[r2SCAN+rVV10] IrNi3 (R-3m): magnetic moment per atom = 0.77 Bohr magnetons per atom
[DFT-PBEsol] Pt3PdSi2Ge2 (Pm), 1 + 1 superlattice: computed band-gap energy = 0.00 eV
[PET-OMAD-S (machine-learned potential)] AgAlSeS (P-4), 2 + 2 superlattice: V/N = 22.3 Å³/atom
[r2SCAN+rVV10] WSTe, 2D sheet, two layers, turned 180°, S over W (remark: doubtful): ionization energy = 3.19 eV
[DFT (LDA)] Y2MnNiO6 (P-6m2), 1 + 1 superlattice: magnetic moment per atom = 0.37 Bohr magnetons per atom [experiment: Y2MnNiO6 (P21/c): saturation moment per atom 0.497 μB (polycrystal, 5 K, magnetization up to 5 T)]
[SevenNet-l3i5 (machine-learned potential)] SnSiO4 (I-4): V/N = 18.9 Å³/atom
[hybrid DFT (HSE06)] InS, 2D sheet, two layers, turned 180°, S over S: computed minimum vertical band gap = 2.449 eV
[r2SCAN+D4] BiSbSTe2, 2D sheet, two layers, turned 180°, Te over Sb (remark: doubtful): ionization energy = 5.03 eV
[DFT (LDA)] MoTe2, 2D sheet, two layers, parallel, Te over Te: interlayer binding energy of the bilayer = 0.081 J/m^2
[DFT-PBEsol] Zn2C2Co3Ni3 (R-3m), 1 + 1 superlattice: DOS near EF (about ±0.4 eV) = 0.700 states/eV per atom
[DFT (LDA)] GeC, 2D sheet, two layers, turned 180°, C over a hollow: interlayer binding energy of the bilayer = 0.206 J/m^2
[DFT-PBE] YTiC4 (Pmmm): DOS near EF (about ±0.4 eV) = 0.261 states/eV per atom